DFT results

- hexagonal gadolinium oxysulfide, +1.5% biaxial strain in the (11-20) plane: DFT (PBEsol) lattice constant a 3.852 Å, lattice constant c 6.695 Å, density 7.410 g/cm³, mean distance to the nearest neighbour 2.405 Å, shortest distance from Gd to its first shell of neighbours 2.283 Å, longest distance from Gd to its first shell of neighbours 2.324 Å; vs lab value: unstrained Gd2O2S (P-3m1): density = 7.3 g/cm³ (Tb-activated phosphor); unstrained Gd2O2S (P-3m1): a = 3.853, c = 6.666 Å (293 K, diffraction)
- ZrCo5NiGe6 (Cmm2), +1% biaxial strain in the (010) plane: DFT (r2SCAN) lattice constant a 5.138 Å, lattice constant b 8.599 Å, lattice constant c 7.811 Å, density 8.473 g/cm³, mean distance to the nearest neighbour 2.458 Å, shortest distance from Ge to its first shell of neighbours 2.426 Å
- Pd2BiTe (P-6m2), +1.2% uniaxial strain along [1-100]: DFT (r2SCAN) lattice constant a 4.278 Å, lattice constant c 5.674 Å, density 10.25 g/cm³, mean distance to the nearest neighbour 2.830 Å, shortest distance from Te to its first shell of neighbours 2.832 Å, longest distance from Te to its first shell of neighbours 2.841 Å
- LaFCl2 (R3m), +1.5% uniaxial strain along [1-100]: HSE06+D3 lattice constant a 4.200 Å, density 3.846 g/cm³, mean distance to the nearest neighbour 2.686 Å, shortest distance from Cl to its first shell of neighbours 2.970 Å, longest distance from Cl to its first shell of neighbours 3.024 Å
- Zr3SSe3Te2 (P3m1), +2.4% biaxial strain in the (0001) plane: r2SCAN+D3(BJ) lattice constant a 3.913 Å, lattice constant c 18.80 Å, density 5.316 g/cm³, mean distance to the nearest neighbour 2.725 Å, shortest distance from S to its first shell of neighbours 2.603 Å, longest distance from S to its first shell of neighbours 2.603 Å
- Co2FeNiS6 (R3), +0.75% uniaxial strain along [0001]: DFT (PBEsol) lattice constant a 5.620 Å, lattice constant c 14.92 Å, density 5.187 g/cm³, mean distance to the nearest neighbour 2.184 Å, shortest distance from Co to its first shell of neighbours 2.177 Å, longest distance from Co to its first shell of neighbours 2.273 Å
- Co3CuAl3 (R3m), +3% uniaxial strain along [0001]: DFT (PBEsol) (remark: doubtful) lattice constant a 2.637 Å, lattice constant c 43.56 Å, density 6.103 g/cm³, mean distance to the nearest neighbour 2.487 Å, shortest distance from Co to its first shell of neighbours 2.415 Å, longest distance from Co to its first shell of neighbours 2.637 Å
- monoclinic indium tantalate: DFT (r2SCAN) lattice constant a 4.848 Å, lattice constant b 5.811 Å, lattice constant c 5.179 Å, density 8.190 g/cm³, mean distance to the nearest neighbour 1.967 Å, β of the conventional cell 91.30 °; vs lab value: a = 4.832 Å (powder XRD, on the paper's own axes)
- TaNiGa (Cmcm): DFT (r2SCAN) lattice constant a 3.968 Å, lattice constant b 10.92 Å, lattice constant c 3.921 Å, density 12.10 g/cm³, mean distance to the nearest neighbour 2.517 Å, shortest distance from Ta to its first shell of neighbours 2.573 Å
- Hf2MoCo6Al3 (P4/mmm): DFT (PBEsol) lattice constant a 2.984 Å, lattice constant c 17.48 Å, density 9.468 g/cm³, mean distance to the nearest neighbour 2.547 Å, shortest distance from Mo to its first shell of neighbours 2.560 Å, longest distance from Mo to its first shell of neighbours 2.984 Å
- BaLuCuFeO5 (P4mm), -0.75% uniaxial strain along [110]: DFT (r2SCAN) (remark: not the ground state) lattice constant a 3.837 Å, lattice constant c 7.753 Å, density 7.445 g/cm³, mean distance to the nearest neighbour 2.057 Å, shortest distance from Cu to its first shell of neighbours 1.925 Å, longest distance from Cu to its first shell of neighbours 1.925 Å; vs lab value: unstrained BaLuCuFeO5 (P4mm): a = 3.857, c = 7.646 Å (powder XRD)
- Mo2Cr2C3 (C2/m), +0.75% uniaxial strain along [010]: DFT (r2SCAN) lattice constant a 10.04 Å, lattice constant b 3.046 Å, lattice constant c 5.076 Å, density 7.412 g/cm³, mean distance to the nearest neighbour 1.997 Å, shortest distance from C to its first shell of neighbours 1.953 Å
- rutile tin dioxide, +1.6% uniaxial strain along [110]: hybrid DFT (HSE06) lattice constant a 4.798 Å, lattice constant c 3.170 Å, density 6.860 g/cm³, mean distance to the nearest neighbour 2.059 Å, shortest distance from O to its first shell of neighbours 2.053 Å, longest distance from O to its first shell of neighbours 2.092 Å; vs lab value: unstrained SnO2 (P42/mnm): a = 4.72, c = 3.18 Å (powder, room-temperature XRD); unstrained SnO2 (cassiterite, P42/mnm): density = 6.95 g/cm³ (single crystal)
- omega-phase titanium, +1% uniaxial strain along [0001]: DFT (r2SCAN) lattice constant a 4.560 Å, lattice constant c 2.852 Å, density 4.642 g/cm³, mean distance to the nearest neighbour 2.706 Å, shortest distance from Ti to its first shell of neighbours 2.633 Å, longest distance from Ti to its first shell of neighbours 2.994 Å; vs lab value: unstrained Ti (P63/mmc): density = 4.55 g/cm³ (given as specific gravity); unstrained Ti (ω, hexagonal, P6/mmm): a = 4.625, c = 2.813 Å (298 K)
- tin disulfide (Fd-3m): hybrid DFT (HSE06) lattice constant a 10.41 Å, density 4.301 g/cm³, mean distance to the nearest neighbour 2.565 Å, shortest distance from S to its first shell of neighbours 2.565 Å, longest distance from S to its first shell of neighbours 2.565 Å; vs lab value: SnS2 (α): density = 4.5 g/cm³
- Bi2Sb4Se9 (P-1): r2SCAN+D3(BJ) lattice constant a 7.044 Å, lattice constant b 7.045 Å, lattice constant c 9.978 Å, density 6.436 g/cm³, mean distance to the nearest neighbour 2.824 Å
- NbCo4Al (F-43m): DFT (r2SCAN) lattice constant a 6.580 Å, density 8.290 g/cm³, mean distance to the nearest neighbour 2.445 Å
- C10H4N2S2 (P-1), -1% biaxial strain in the (010) plane: HSE06+D3 lattice constant a 3.842 Å, lattice constant b 7.577 Å, lattice constant c 8.061 Å, density 1.563 g/cm³, mean distance to the nearest neighbour 1.235 Å, shortest distance from N to its first shell of neighbours 1.158 Å
- K2AlInSb2 (Cm): hybrid DFT (HSE06) lattice constant a 11.39 Å, lattice constant b 4.535 Å, lattice constant c 8.198 Å, density 3.689 g/cm³, mean distance to the nearest neighbour 2.980 Å, β of the conventional cell 99.71 °
- AgScTe2 (I-42d): hybrid DFT (HSE06) lattice constant a 6.491 Å, lattice constant c 13.02 Å, density 4.939 g/cm³, mean distance to the nearest neighbour 2.805 Å
- TaNb3AsP3 (Cm), at 5 GPa: DFT (r2SCAN) lattice constant a 11.86 Å, lattice constant b 3.330 Å, lattice constant c 6.707 Å, density 8.198 g/cm³, mean distance to the nearest neighbour 2.524 Å, shortest distance from As to its first shell of neighbours 2.581 Å
- MgCuZn2O4 (I-42m): DFT (r2SCAN) lattice constant a 4.485 Å, lattice constant c 9.362 Å, density 4.984 g/cm³, mean distance to the nearest neighbour 1.969 Å, shortest distance from Cu to its first shell of neighbours 1.980 Å, longest distance from Cu to its first shell of neighbours 1.980 Å
- NbMo2Ni (R-3m): DFT (r2SCAN) lattice constant a 2.735 Å, lattice constant c 28.16 Å, density 9.381 g/cm³, mean distance to the nearest neighbour 2.663 Å
- Sc3GeN (Pm-3m), at 6 GPa: DFT (r2SCAN) lattice constant a 4.283 Å, density 4.681 g/cm³, mean distance to the nearest neighbour 2.319 Å, shortest distance from Sc to its first shell of neighbours 2.142 Å, longest distance from Sc to its first shell of neighbours 2.142 Å, change in volume -4.383 %